DFT-PBE predicts that a sheet of MoTiSe3Te (on the lattice of ZrTiSe3Te) has a density of states within about 0.2 eV of the Fermi level of 0.685 states/eV per atom.
Measurements on RuAl (Pm-3m) find a shear modulus of 106 GPa (polycrystal, experimental column of Table 8) and a Young's modulus of 267 GPa. DFT (LDA) gives CsCl-type ruthenium aluminide a density of states within about 0.2 eV of the Fermi level of 0.757 states/eV per atom, a mean Fermi velocity of 5.805 10⁵ m/s, a shear modulus (Hill average) of 117.6 GPa, a Young's modulus (Hill average) of 302.0 GPa, an elastic constant C11 of 354.8 GPa and an elastic constant C12 of 172.0 GPa.
r2SCAN+SOC predicts that TiNbSr2O6 [P4/mmm] (under uniaxial strain of +1% in the [001] direction) has a density of states within about 0.2 eV of the Fermi level of 0.207 states/eV per atom.
Measurements on Fe (Im-3m) find an ordered moment of 2.175 μB (α, for Fe, 300 K, spin moment). DFT-PBE predicts that bcc iron has a density of states within about 0.2 eV of the Fermi level of 0.962 states/eV per atom, a mean Fermi velocity of 3.970 10⁵ m/s, a spin polarisation near the Fermi level of 47.18 % and a largest spin moment on one atom of 2.221 μB.